First-principles data

| crystal | space group | functional | remark | result | measured |
|---|---|---|---|---|---|
| tetragonal calcium actinium phosphide Ca2AcP2 | I4/mmm, #139 | DFT-r2SCAN | - | magnetic moment 0.00 μB/atom | - |
| Ca2SCl2 | P-3m1 | r2SCAN+rVV10 | - | D_calc 2.39 g/cm³; decomposition energy ΔEd (compound minus competing phases) 19 meV per atom; cohesive energy 4.69 eV per atom | - |
| TiV2I6 | P-3m1 | r2SCAN+U+rVV10 | the magnetic order is undecided | maximum local moment m_max 2.69 μ_B; net magnetization 0.00 T; energy gain of the FM state over the most stable alternative spin configuration -1 meV per magnetic atom | - |
| trigonal BiAlTeO6 | P312, #149 | DFT-r2SCAN | - | average volume per atom 12.4 A^3/atom | - |
| cubic lutetium monoxide | Fm-3m, #225 | DFT-HSE06 | - | average volume per atom 13.0 A^3/atom | - |
| tetragonal europium orthotantalate | I41/a, #88 | DFT-r2SCAN | the magnetic order is undecided | magnetic moment 0.00 μB/atom | - |
| orthorhombic lutetium yttrium chloride LuYCl6 | Amm2, #38 | r2SCAN+rVV10 | - | heat of formation -2.65 eV per atom | - |
| orthorhombic potassium nickel fluoride K3Ni2F8 | Pmma, #51 | DFT-HSE06 | - | calculated minimum vertical gap between the valence and conduction bands 2.61 eV; D_calc 3.25 g/cm³ | - |
| hexagonal magnesium platinum silicide Mg2PtSi | P63/mmc, #194 | DFT-PBE | - | average volume per atom 17.8 A^3/atom | volume 16.73 Å³/atom (diffraction) |
| tetragonal lithium strontium arsenide Li2SrAs2 | I4/mmm, #139 | r2SCAN+rVV10 | - | calculated bandgap 0.00 eV | - |
| cubic Eu-Ni compound EuNi2 | Fd-3m, #227 | DFT-r2SCAN | - | magnetic moment 2.24 μB/atom | - |
| monoclinic titanium phosphide Ti4P7 | Pm, #6 | DFT-r2SCAN | - | D_calc 4.10 g/cm³; decomposition energy ΔEd (compound minus competing phases) 99 meV per atom; cohesive energy 4.72 eV per atom; DOS at EF 0.34 per eV per atom | - |